Benchmark for C5H11ClN4O (P21)

Volume
- calculated, r2SCAN+rVV10: 8.76 Å³/atom
- measured: 9.14 Å³/atom (150 K, diffraction)